Calculated properties

maldonite (Au₂Bi), external pressure of 4 GPa by PET-OMAD-S (machine-learned potential) (remark: without LO-TO splitting) => highest phonon wavenumber at q = 0 (without LO–TO splitting) 204 cm-1
rhombohedral antimony (R3̄m, No. 166), ε_biax = -1% in the (0001) plane by vdW-DF-cx => total energy per atom referenced to zero strain 2.010 meV/atom, mean biaxial stress (tension positive) -0.882 GPa
rocksalt lanthanum phosphide, -0.75% axial strain in the [001] direction by DFT-r2SCAN => average volume per atom 27.8 Å³ per atom [measured: unstrained LaP (Fm-3m): volume 27.34 Å³/atom (diffraction)]
C15 TaV₂ by DFT-r2SCAN => average volume per atom 14.9 Å³ per atom [measured: volume 15.29 Å³/atom (diffraction)]
B1 lithium chloride by DFT-PBEsol => modulus of rigidity (Hill average) 23.71 GPa, Young's modulus E in the Hill approximation 58.05 GPa, elastic stiffness constant C11 63.43 GPa, elastic stiffness constant C12 20.92 GPa, elastic stiffness constant C44 25.50 GPa [measured: shear modulus 19.23 GPa (rock salt, 295 K, Hill average of single-crystal constants, ultrasonic pulse), Young's modulus 47.97 GPa (NaCl structure, polycrystal, 298 K, Voigt-Reuss-Hill average of single-crystal constants, from single-crystal elastic constants), C11 49.27 GPa (single crystal, 295 K), C12 22.8 GPa (NaCl structure, single crystal, 298 K, adiabatic, ultrasonic), C44 24.9 GPa (300 K)]
half-Heusler ZrNiSn (F-43m) by PET-OMAD-S (machine-learned potential) => modulus of rigidity (Hill average) 69.67 GPa, Young's modulus E in the Hill approximation 176.3 GPa, elastic stiffness constant C11 238.1 GPa, elastic stiffness constant C12 69.01 GPa, elastic stiffness constant C44 61.20 GPa, Voigt-Reuss-Hill Poisson ratio ν_VRH 0.266 [measured: shear modulus 75.1 GPa (half-Heusler, isotropic polycrystal, printed as c44, RUS), Young's modulus 214 GPa (half-Heusler, polycrystal, PECS sintered, RUS), Poisson's ratio 0.249 (half-Heusler, polycrystal, RUS)]
cubic titanium monocarbide by RPBE+SOC => N(E) within ~0.2 eV of EF 0.143 states/eV per atom
gamma-TiCu (P4/nmm, No. 129) by PET-OMAD-S (machine-learned potential) => compression modulus 133 GPa
Ru₂IrNi intermetallic (P3m1, No. 156) by MACE-MPA-0 (machine-learned potential) => elastic stiffness constant C44 121.0 GPa, Voigt-Reuss-Hill Poisson ratio ν_VRH 0.281, aggregate compressional wave velocity VP 5.881 km s⁻¹, transverse wave speed cT in a polycrystalline solid 3.244 km s⁻¹, elastic-constant Debye temperature TD 453.4 K
zinc-blende InP (F-43m), at 4 GPa by DFT (LDA) => calculated band gap 0.86 eV [measured: InP (zincblende, F-43m) at ambient pressure: band gap 1.34 eV (300 K, direct)]
PTO (PbTiO₃) (P4mm, No. 99), external pressure of 12 GPa by DFT-PBEsol => average volume per atom 11.4 Å³ per atom [measured: PbTiO3 (P4mm) at ambient pressure: volume 12.62 Å³/atom (298 K, diffraction)]
ordered Sc₀.₅Al₀.₅N (P4/mmm, No. 123), +3.6% axial strain in the [110] direction by DFT-PBEsol => a 3.079 angstrom, c-axis lattice parameter 4.274 angstrom, ρ 4.101 g/cc, average nearest-neighbor distance 2.130 angstrom, shortest Al–X distance (X in the first shell) 2.130 angstrom, longest Al–neighbour distance in the first coordination sphere 2.223 angstrom
YScCu2 (Fm-3m) by DFT-PBE (remark: doubtful: it includes the strain energy of another functional's geometry) => ΔE_mix vs. Pm3̄m YCu and Pm3̄m ScCu 21.87 meV/atom
hafnium tantalum carbide (HfTaC₂) (P4/mmm, No. 123), 1/1 superlattice by DFT-PBEsol => calculated band gap 0.00 eV
ordered MoGe₀.₅Si₁.₅ (P4mm, No. 99) by PET-MAD-S 1.6 (machine-learned potential) => compression modulus 182 GPa
AgZn intermetallic (Fd3̄m, No. 227) by DFT-PBEsol => average volume per atom 15.4 Å³ per atom [measured: AgZn (Pm-3m): volume 15.72 Å³/atom (diffraction)]
YAg2 (I4/mmm), on the lattice of ScAg2 by DFT-PBE => calculated band gap 0.00 eV
Ge₂SiC (P4̄m2, No. 115), -1% axial strain in the [001] direction by DFT-r2SCAN => mean strain normal to the load axis 0.263 %
cubic perovskite potassium magnesium hydride, -2.25% axial strain in the [111] direction by DFT-PBEsol => compression modulus 40 GPa
TaW₂ intermetallic (Fmmm, No. 69) by PET-OMAD-S (machine-learned potential) => modulus of rigidity (Hill average) 90.33 GPa, Young's modulus E in the Hill approximation 242.1 GPa, Voigt-Reuss-Hill Poisson ratio ν_VRH 0.340, aggregate compressional wave velocity VP 4.471 km s⁻¹, transverse wave speed cT in a polycrystalline solid 2.200 km s⁻¹, elastic-constant Debye temperature TD 290.2 K
TiTaMo₂ intermetallic (Fm3̄m, No. 225) by DFT-PBE => calculated band gap 0.00 eV
TiW₂Al intermetallic (P4/mmm, No. 123) by DFT-r2SCAN (remark: without LO-TO splitting) => highest phonon wavenumber at q = 0 (without LO–TO splitting) 359 cm-1
rutile osmium dioxide, ε_biax = +2% in the (001) plane by DFT-r2SCAN => average volume per atom 10.9 Å³ per atom [measured: unstrained OsO2 (P42/mnm): volume 10.75 Å³/atom (diffraction)]
barium beryllium nitride (Ba₂BeN₂) (I4/mmm, No. 139) by PET-OMat-S (machine-learned potential) => average volume per atom 21.0 Å³ per atom
TaNbWC3 (I4mm) by DFT-r2SCAN => average volume per atom 10.9 Å³ per atom
ordered Hf₀.₅Ti₀.₅C (P4/mmm, No. 123) by DFT-r2SCAN (remark: without LO-TO splitting) => highest phonon wavenumber at q = 0 (without LO–TO splitting) 651 cm-1
Mg3In (P63/mmc) by DFT-PBEsol => compression modulus 43 GPa
NaCl-type strontium telluride by DFT-PBEsol => E_f -1.73 eV/atom
ZnO (F-43m) by DFT-PBEsol => lattice thermal conductivity at room temperature, averaged over x, y and z 51.27 W/m-K, average lattice thermal conductivity of the isotopically pure crystal at room temperature 57.60 W/m-K [measured: ZnO (wurtzite, P63mc): thermal conductivity 60 W/(m K) (300 K)]
tantalum titanium carbide (Ta₃TiC₄) (P4/mmm, No. 123) by PET-OMAD-S (machine-learned potential) (remark: without LO-TO splitting) => highest phonon wavenumber at q = 0 (without LO–TO splitting) 720 cm-1
B2 RuGa, ε_biax = +2% in the (110) plane by DFT (LDA) (remark: without LO-TO splitting) => highest phonon wavenumber at q = 0 (without LO–TO splitting) 234 cm-1
CaSn intermetallic (Cmcm, No. 63) by DFT-PBE => average volume per atom 30.9 Å³ per atom